DFT results

| formula | space group | case | measured | functional | remark | result |
|---|---|---|---|---|---|---|
| hexagonal YGaO3 | P63cm, No. 185 | - | - | DSH | - | computed widest band gap in the vicinity of the Fermi level 6.107 eV; computed energy gap between occupied and unoccupied states 6.107 eV |
| zircon-type ScVO4 | - | - | optical gap = 3.49 eV (77 K, lowest band of the luminescence excitation spectrum) | HSE03 | - | computed widest band gap in the vicinity of the Fermi level 3.987 eV; computed energy gap between occupied and unoccupied states 3.987 eV |
| Ga8B8P11TeSb4 | P1, No. 1 | - | - | HSE | - | computed widest band gap in the vicinity of the Fermi level 0.933 eV; computed energy gap between occupied and unoccupied states 0.000 eV |
| SrBi2HfO6 | R3 | Pb substituting for Bi (site 2 of 2), 1 in 6 | - | RS-DDH | doubtful: the run may have ended in a false, metastable or unconverged electronic or spin state | computed widest band gap in the vicinity of the Fermi level 2.909 eV; computed energy gap between occupied and unoccupied states 0.000 eV; M_tot per cell 0.500 μB; maximum atom-resolved spin moment 0.087 μB |
| alpha-CdP2 | - | Zn substitutional on Cd, 1 in 8 | undoped CdP2 (phase not stated): band gap = 1.93 eV (approximate) | HSEsol | - | computed widest band gap in the vicinity of the Fermi level 1.996 eV; computed energy gap between occupied and unoccupied states 1.996 eV |
| zinc-blende CdS | F-43m, No. 216 | I substitutional on S, 12.5% I | undoped CdS (sphalerite, F-43m): band gap = 2.4 eV | HSE | - | computed widest band gap in the vicinity of the Fermi level 1.741 eV; computed energy gap between occupied and unoccupied states 0.000 eV |
| MgCd2SeTe2 | Imm2, No. 44 | - | - | HSE | - | computed widest band gap in the vicinity of the Fermi level 1.810 eV; computed energy gap between occupied and unoccupied states 1.810 eV |
| HfGeSiN4 | I212121, No. 24 | Sb substitutional on Si, 1 in 4 | - | HSE | - | computed widest band gap in the vicinity of the Fermi level 1.877 eV; computed energy gap between occupied and unoccupied states 0.000 eV |
| alpha-P3N5 | C2/c, No. 15 | As substitutional on N (site 2 of 3), 1 in 20 | P3N5 (amorphous): optical gap = 5.1 eV (film, approximate value) | r2SCAN0 | - | computed widest band gap in the vicinity of the Fermi level 4.330 eV; computed energy gap between occupied and unoccupied states 4.330 eV |
| AgGeTaO5 | C2/c | Pt substituting for Ag, 1 in 4 | - | r²SCAN | - | computed widest band gap in the vicinity of the Fermi level 1.211 eV; computed energy gap between occupied and unoccupied states 1.211 eV |
| YScCu2O4 | P-3m1, No. 164 | Zn substitutional on Cu, 1 in 8 | - | GGA-PBEsol | - | computed widest band gap in the vicinity of the Fermi level 1.821 eV; computed energy gap between occupied and unoccupied states 0.000 eV |
| ordered In0.25Ga0.25Al0.5N | P-42c, No. 112 | neutral Al vacancy (site 1 of 2), 32-atom cell | - | r²SCAN | - | computed widest band gap in the vicinity of the Fermi level 0.581 eV; computed energy gap between occupied and unoccupied states 0.341 eV |
| ordered Sn0.5Ge2Si0.5N4 | F-43m, No. 216 | - | - | mBJ | - | computed widest band gap in the vicinity of the Fermi level 3.364 eV; computed energy gap between occupied and unoccupied states 3.364 eV |
| ordered Cs1.5Rb0.5S | P-4m2, No. 115 | - | - | DD-PBE0 | - | computed widest band gap in the vicinity of the Fermi level 3.876 eV; computed energy gap between occupied and unoccupied states 3.876 eV |
| Ti2TeSe6 | - | 2D sheet | - | r2SCAN+D3(BJ) | - | computed widest band gap in the vicinity of the Fermi level 0.381 eV; computed energy gap between occupied and unoccupied states 0.381 eV |
| Ga2Te5 | I4/m | - | Ga2Te5 (I4/m): smallest direct gap = 1.36 eV (film, optical absorption corrected for scattering) | DD-r2SCANH | - | computed widest band gap in the vicinity of the Fermi level 1.663 eV; computed energy gap between occupied and unoccupied states 1.663 eV |
| AlSiCN | P3m1, No. 156 | Bi substitutional on Si, 1 in 18 | - | M06-SX | - | computed widest band gap in the vicinity of the Fermi level 2.365 eV; computed energy gap between occupied and unoccupied states 1.017 eV; M_tot per cell 1 μB; maximum atom-resolved spin moment 0.198 μB |
| Hg3Zn3Se2Te4 | Cm, No. 8 | neutral Hg vacancy (site 2 of 3), 36-atom cell | - | r2SCAN+rVV10 | - | computed widest band gap in the vicinity of the Fermi level 0.421 eV; computed energy gap between occupied and unoccupied states 0.000 eV |
| Pb3SnS4 | Pmn21, No. 31 | neutral Pb vacancy (site 1 of 2), 32-atom cell | - | HSE | - | computed widest band gap in the vicinity of the Fermi level 0.814 eV; computed energy gap between occupied and unoccupied states 0.814 eV |
| Mg2CrAl3S8 | R-3m, No. 166 | neutral Mg vacancy, 28-atom cell | - | TPSSh | doubtful: the moment doesn't fit the electron count, so bands are partly filled on this k-mesh | computed widest band gap in the vicinity of the Fermi level 1.423 eV; computed energy gap between occupied and unoccupied states 0.000 eV; M_tot per cell 7.252 μB; maximum atom-resolved spin moment 2.956 μB |
| PbGe4O9 | C2 | neutral O vacancy (site 2 of 5), 28-atom cell | - | HSE | - | computed widest band gap in the vicinity of the Fermi level 3.492 eV; computed energy gap between occupied and unoccupied states 3.492 eV |
| ordered TiPtGe0.5Si0.5 | Pm, No. 6 | - | - | HSE | - | computed widest band gap in the vicinity of the Fermi level 1.661 eV; computed energy gap between occupied and unoccupied states 1.661 eV |
| Al3BP3As | Pmm2, No. 25 | Si substitutional on P (next to 2 Al and 2 B), 1 in 12 | - | HSE | - | computed widest band gap in the vicinity of the Fermi level 0.558 eV; computed energy gap between occupied and unoccupied states 0.558 eV; M_tot per cell 1 μB; maximum atom-resolved spin moment 0.189 μB |
| MgPb2SnTe4 | P2/m | Au substituting for Pb (site 1 of 2), 1 in 8 | - | HSE | - | computed widest band gap in the vicinity of the Fermi level 0.348 eV; computed energy gap between occupied and unoccupied states 0.000 eV |